DFT results

- Mo2V2S7Te (P3m1), +2% equibiaxial strain in (0001), other strain components zero: PBE+D3(BJ) calculated E_g 0.0 eV
- Pb2SeTe (R3m), constrained to the Hg2SeTe lattice: HSE06 hybrid DFT calculated E_g 0.7 eV [experimental value: unstrained PbSe0.5Te0.5 (alloy, Fm-3m): band gap 0.3 eV (300 K, optical gap)]
- NbOTe (Pmn2_1), under 5 GPa: rSCAN calculated E_g 0.0 eV
- Sr3ZrTi2O9 (P4/mmm): GGA-PBE calculated E_g 1.8 eV
- In3PAsSb (Imm2): r2SCAN meta-GGA (remark: doubtful: the gap is so narrow that the bands may be crossed or inverted) calculated E_g 0.1 eV
- Cr2Tl (I4/mmm): DFT-LDA calculated E_g 0.0 eV
- GaAlB2N4 (Amm2), ε_[100] = -1%, uniaxial: r2SCAN meta-GGA calculated E_g 3.5 eV
- InGaAl2N4 (Cm), biaxial ε_∥ = +1.6%, (001) plane: HSE06@PBE calculated E_g 2.8 eV
- cubic perovskite CsPbCl3: GGA-PBEsol calculated E_g 1.8 eV
- CoAgAlAs (Pm): GGA-PBEsol calculated E_g 0.0 eV
- MnSe (I-4m2): DFT-LDA (remark: doubtful) calculated E_g 0.4 eV [experimental value: MnSe (NaCl type, Fm-3m): band gap 2.5 eV]
- Al2InN3 (P-3m1), biaxial ε_∥ = +2%, (0001) plane: GW (G₀W₀@PBE) calculated E_g 2.9 eV
- ZnZrI6 (R3): LDA (VWN) calculated E_g 1.3 eV
- AlN: GGA-PBE calculated E_g 4.4 eV [experimental value: band gap 6.2 eV (adamantine, 300 K)]
- Sn2BiNbO6, isolated sheet: GGA-PBEsol calculated E_g 2.7 eV
- RbAlPBr (Cc), biaxial ε_∥ = +1.5%, (100) plane: vdW-DF-C09 calculated E_g 2.0 eV
- Y2Sc2Al3N7 (R-3m): LAK calculated E_g 1.0 eV
- β-SnS (Cmcm), biaxial ε_∥ = -1%, (100) plane: DFT-LDA calculated E_g 0.0 eV [experimental value: unstrained SnS (orthorhombic (GeS-type, Pnma)): band gap 1.16 eV (single crystal, 20 K, x-polarised optical absorption)]
- Ag2HgIn2S5 (P3m1): r²SCAN+rVV10 calculated E_g 0.0 eV
- Sr2TiGeO6 (Fm-3m): r2SCAN meta-GGA calculated E_g 3.2 eV
- TiPtSi (F-43m): r2SCAN meta-GGA calculated E_g 1.1 eV
- Pb2HfTiO6 (P4/mmm): GGA-PBEsol calculated E_g 1.6 eV
- AlB2N2P (Cm), ε_[001] = -1%, uniaxial: HSE06@PBE calculated E_g 1.6 eV
- Pb2SbNbO6 (Amm2): GGA-PBEsol calculated E_g 0.5 eV